| formula | symmetry | system | functional | remark | result | experiment |
|---|---|---|---|---|---|---|
| C$_6$Br$_4$F$_8$N$_2$O$_6$ | P-1 | - | r²SCAN+D3(BJ) | - | calculated density 2.592 g cm⁻³; mean distance to the closest neighbouring atom 1.404 Å; cell parameter a 6.094 Å; lattice parameter b 7.943 Å; unit-cell edge length c 9.926 Å; average first-shell bond length around the Br site 1.970 Å | - |
| Ga$_2$BPAs$_2$ | Imm2 | - | r2SCAN meta-GGA | - | calculated density 4.935 g cm⁻³; mean distance to the closest neighbouring atom 2.184 Å; cell parameter a 3.696 Å; lattice parameter b 11.24 Å; unit-cell edge length c 5.362 Å; ⟨d⟩ from the B site to its 4 NNs 2.110 Å | - |
| pyrochlore Bi2Sn2O7 | Fd-3m | +2% uniaxial strain along [110] | r2SCAN meta-GGA | - | calculated density 8.400 g cm⁻³; mean distance to the closest neighbouring atom 2.132 Å; minimum first-shell coordination distance d$_{min}$ of Sn 2.058 Å; longest center-to-vertex distance in the Sn coordination polyhedron 2.099 Å; ⟨ε$_⊥$⟩ -0.591 % | - |
| Sn2GeSi5 | Ima2 | - | HSE06 hybrid DFT | - | calculated density 3.929 g cm⁻³; mean distance to the closest neighbouring atom 2.434 Å; cell parameter a 8.134 Å; lattice parameter b 8.146 Å; unit-cell edge length c 11.49 Å | - |
| Sb$_{10}$Te$_3$ | R-3m | - | r²SCAN+D3(BJ) | - | calculated density 6.544 g cm⁻³; mean distance to the closest neighbouring atom 2.965 Å; cell parameter a 4.316 Å; unit-cell edge length c 75.52 Å; average first-shell bond length around the Sb site 2.974 Å | a = 4.289, c = 75.51 Å (293 K, diffraction) |
| Ag5Pt5Sn2 | Pmmm | - | r2SCAN meta-GGA | - | calculated density 14.21 g cm⁻³; mean distance to the closest neighbouring atom 2.836 Å; cell parameter a 4.138 Å; lattice parameter b 4.145 Å; unit-cell edge length c 11.93 Å; ⟨d⟩ from the Pt site to its 12 NNs 2.855 Å | - |
| LiGaSe2 | I-42d | - | HSE06 hybrid DFT | - | calculated density 4.165 g cm⁻³; mean distance to the closest neighbouring atom 2.449 Å; cell parameter a 5.866 Å; unit-cell edge length c 10.87 Å; ⟨d⟩ from the Ga site to its 4 NNs 2.416 Å | a = 5.863, c = 10.732 Å (single crystal, 296 K, single-crystal X-ray diffraction); LiGaSe2 (Pna21): density = 4.24 g/cm³ (single crystal, calculated from X-ray cell) |
| ZnCa$_4$Se$_5$ | R-3m | - | r2SCAN meta-GGA | - | calculated density 4.182 g cm⁻³; mean distance to the closest neighbouring atom 2.891 Å; cell parameter a 4.117 Å; unit-cell edge length c 50.35 Å; ⟨d⟩ from the Zn site to its 6 NNs 2.763 Å | - |
| CrTi$_2$Si$_6$ | C222 | - | r2SCAN meta-GGA | - | calculated density 4.429 g cm⁻³; mean distance to the closest neighbouring atom 2.489 Å; cell parameter a 4.599 Å; lattice parameter b 8.045 Å; unit-cell edge length c 6.409 Å; ⟨d⟩ from the Ti site to its 10 NNs 2.622 Å | - |
| TiTe | Cmcm | - | DFT (PBEsol) | - | calculated density 7.142 g cm⁻³; mean distance to the closest neighbouring atom 2.759 Å; cell parameter a 3.609 Å; lattice parameter b 6.255 Å; unit-cell edge length c 7.228 Å; ⟨d⟩ from the Ti site to its 8 NNs 2.971 Å | - |
| NiPdPtZr$_3$Si$_3$ | P-62m | - | r2SCAN meta-GGA | - | calculated density 8.133 g cm⁻³; mean distance to the closest neighbouring atom 2.550 Å; cell parameter a 6.639 Å; unit-cell edge length c 7.682 Å; ⟨d⟩ from the Si site to its 12 NNs 2.825 Å | - |
| V$_2$YO$_6$ | C2/m | - | r2SCAN meta-GGA | - | calculated density 3.770 g cm⁻³; mean distance to the closest neighbouring atom 1.805 Å; cell parameter a 10.27 Å; lattice parameter b 3.663 Å; unit-cell edge length c 6.913 Å; conventional-cell β 103.8 deg | - |
| Au2HgSiS3Te | Cm | - | DFT (PBEsol) | - | calculated density 7.533 g cm⁻³; mean distance to the closest neighbouring atom 2.319 Å; cell parameter a 8.512 Å; lattice parameter b 7.930 Å; unit-cell edge length c 6.957 Å; conventional-cell β 127.4 deg | - |
| AlV$_3$ | P6$_3$/mmc | - | r2SCAN meta-GGA | - | calculated density 5.372 g cm⁻³; mean distance to the closest neighbouring atom 2.625 Å; cell parameter a 5.430 Å; unit-cell edge length c 4.353 Å; ⟨d⟩ from the Al site to its 12 NNs 2.720 Å | - |
| Ca$_5$BaO$_6$ | C2/m | - | HSE06 hybrid DFT | - | calculated density 3.971 g cm⁻³; mean distance to the closest neighbouring atom 2.365 Å; cell parameter a 6.063 Å; lattice parameter b 10.51 Å; unit-cell edge length c 6.040 Å; conventional-cell β 109.6 deg | - |
| NaAg3HfS4 | Ima2 | - | HSE06 hybrid DFT | - | calculated density 4.780 g cm⁻³; mean distance to the closest neighbouring atom 2.509 Å; cell parameter a 7.978 Å; lattice parameter b 9.873 Å; unit-cell edge length c 11.53 Å | - |
| MgSrSSe | R3m | - | DFT (PBEsol) | - | calculated density 3.984 g cm⁻³; mean distance to the closest neighbouring atom 2.779 Å; cell parameter a 4.038 Å; unit-cell edge length c 19.74 Å; ⟨d⟩ from the Mg site to its 6 NNs 2.734 Å | - |
| Y4IrO3 | Cmmm | - | r2SCAN meta-GGA | - | calculated density 7.452 g cm⁻³; mean distance to the closest neighbouring atom 2.503 Å; cell parameter a 7.295 Å; lattice parameter b 10.27 Å; unit-cell edge length c 3.544 Å; ⟨d⟩ from the O site to its 6 NNs 2.521 Å | - |
| Zr3Ir2PdGaAl2 | Amm2 | - | r2SCAN meta-GGA | - | calculated density 9.449 g cm⁻³; mean distance to the closest neighbouring atom 2.664 Å; cell parameter a 3.439 Å; lattice parameter b 12.48 Å; unit-cell edge length c 7.276 Å; ⟨d⟩ from the Zr site to its 13 NNs 3.021 Å | - |
| TaNbS4 | Pc | - | r²SCAN+D3(BJ) | - | calculated density 5.732 g cm⁻³; mean distance to the closest neighbouring atom 2.457 Å | - |
| rock-salt TaC | Fm-3m | +1.6% biaxial strain in the (001) plane | r2SCAN meta-GGA | - | calculated density 13.99 g cm⁻³; mean distance to the closest neighbouring atom 2.224 Å; minimum first-shell coordination distance d$_{min}$ of C 2.224 Å; longest center-to-vertex distance in the C coordination polyhedron 2.270 Å; lattice strain perpendicular to the (001) planes -0.459 % | unstrained TaC (rock salt, Fm-3m): density = 14800 kg/m³ |
| Al$_4$NiCoW$_2$ | P4/mmm | - | r2SCAN meta-GGA | - | calculated density 9.199 g cm⁻³; mean distance to the closest neighbouring atom 2.527 Å; cell parameter a 3.830 Å; unit-cell edge length c 7.300 Å; ⟨d⟩ from the W site to its 8 NNs 2.773 Å | - |
| Au$_3$Ag$_2$MgSr | C2 | - | r2SCAN meta-GGA | - | calculated density 10.71 g cm⁻³; mean distance to the closest neighbouring atom 2.834 Å; cell parameter a 5.446 Å; lattice parameter b 10.23 Å; unit-cell edge length c 5.736 Å; conventional-cell β 117.0 deg | - |
| Co$_7$Ni$_3$ | C2/m | - | r2SCAN meta-GGA | - | calculated density 9.164 g cm⁻³; mean distance to the closest neighbouring atom 2.458 Å; cell parameter a 12.60 Å; lattice parameter b 3.493 Å; unit-cell edge length c 4.943 Å; conventional-cell β 101.2 deg | - |
| fcc Ar | Fm-3m | - | HSE06+D3 | - | calculated density 1.560 g cm⁻³; mean distance to the closest neighbouring atom 3.918 Å; cell parameter a 5.541 Å; minimum nearest-neighbour distance for Ar 3.918 Å | density = 1.77 g/cm³ (solid, solid), a = 5.32 Å (fcc) |
| MnGeTe3 | R-3 | spins alternating (0001) planes | rev-vdW-DF2 | - | calculated density 6.223 g cm⁻³; mean distance to the closest neighbouring atom 2.633 Å | - |
| Ta8Mg | I4/mmm | - | r2SCAN meta-GGA | - | calculated density 14.86 g cm⁻³; mean distance to the closest neighbouring atom 2.843 Å; cell parameter a 9.813 Å; unit-cell edge length c 3.416 Å; ⟨d⟩ from the Mg site to its 14 NNs 3.089 Å | - |
| UNiBi2 | P4/nmm | - | DFT (PBEsol) | not the ground state | calculated density 13.21 g cm⁻³; mean distance to the closest neighbouring atom 2.878 Å; cell parameter a 4.487 Å; unit-cell edge length c 8.928 Å; average first-shell bond length around the Bi site 3.099 Å | - |
| CdZnTe2 | Aem2 | - | HSE06 hybrid DFT | - | calculated density 5.618 g cm⁻³; mean distance to the closest neighbouring atom 2.705 Å; cell parameter a 9.002 Å; lattice parameter b 8.978 Å; unit-cell edge length c 12.67 Å | - |
| NiCoFe$_2$Pt | P4mm | - | DFT (PBEsol) | - | calculated density 11.91 g cm⁻³; mean distance to the closest neighbouring atom 2.464 Å; cell parameter a 2.711 Å; unit-cell edge length c 16.10 Å; ⟨d⟩ from the Pt site to its 12 NNs 2.718 Å | - |
| Co$_3$Si$_2$ | R-3m | - | DFT (PBEsol) | - | calculated density 6.713 g cm⁻³; mean distance to the closest neighbouring atom 2.302 Å; cell parameter a 4.823 Å; unit-cell edge length c 17.17 Å; ⟨d⟩ from the Co site to its 11 NNs 2.406 Å | - |
| LiCs$_2$SbCl$_6$ | Fm-3m | - | DFT (PBEsol) | - | calculated density 3.591 g cm⁻³; mean distance to the closest neighbouring atom 2.793 Å; cell parameter a 10.39 Å; ⟨d⟩ from the Sb site to its 6 NNs 2.634 Å | - |